Within LDA, Al2SSe2 (space group I41md) is found to have a calculated band gap of 2.33 eV.
AuCa2O2Br (space group R-3m) ((0001)-plane biaxial strain: -1.5%) was studied in GGA-PBEsol, where its calculated band gap equals 2.85 eV.
Within r²SCAN, Au3Li (space group Pm-3m) (on the lattice of Au3Cu) is found to have a calculated band gap of 0.00 eV.
Experimentally, In0.5Al0.5P (alloy, F-43m) has a smallest direct gap of 2.61 eV (film, 6e+17 carriers per cm³, p-type cladding layer in laser structure, photoreflectance). ordered In0.5Al0.5P (space group P-4m2) ((001)-plane biaxial strain: +3%, cell clamped out of plane) was studied in evGW0@PBEsol, where its calculated band gap equals 2.16 eV.
trisodium phosphate (space group I-42m) was studied in M08-SO, where its calculated band gap equals 8.12 eV.
Mn3Ga2Al intermetallic (space group Cmmm) (shear strain of +1.5% between the [010] and [001] directions) was studied in LDA, where its calculated band gap equals 0.00 eV.
Within LDA, scandium nickel germanide (ScNiGe) (space group P63mc) is found to have a calculated band gap of 0.00 eV.
Within SOGGA11, magnesium platinum silicide (MgPt2Si2) (space group C2/m) is found to have a calculated band gap of 0.00 eV.
Experimentally, unstrained Bi2Te1.5S1.5 (alloy, R-3m) has a band gap of 0.2 eV (ARPES at 10-80 K). Within rVV10, ordered Bi2Te1.5S1.5 (space group Pmn21) (shear strain of +2.25% between the [010] and [100] directions) is found to have a calculated band gap of 0.60 eV.
Within HSE, hafnium titanium selenide (Hf2TiSe6) (space group C2/m) is found to have a calculated band gap of 0.68 eV.
Within PBE0, ordered In0.25Ga0.75P (space group Pm) (6 GPa) is found to have a calculated band gap of 2.69 eV.
Within HSE, ZrPd2O6 (space group P-31m) is found to have a calculated band gap of 2.73 eV.
Within HSE, yttrium scandium oxide (Y3ScO6) (space group R-3) (+1% uniaxial strain parallel to [11-20]) is found to have a calculated band gap of 6.20 eV.
As measured, SnSSe (alloy, P-3m1) has a band gap of 1.59 eV (nanostructure, diffuse reflectance). SnSSe (space group I212121) (at the lattice parameters of GeSSe) was studied in mTASK, where its calculated band gap equals 2.56 eV.
Within HSE, InGa3P3Bi (space group R3m) is found to have a calculated band gap of 0.00 eV.
Within r²SCAN, InAl3P3Sb (space group Pmm2) (+1.5% biaxial strain in the (001) plane) is found to have a calculated band gap of 1.29 eV.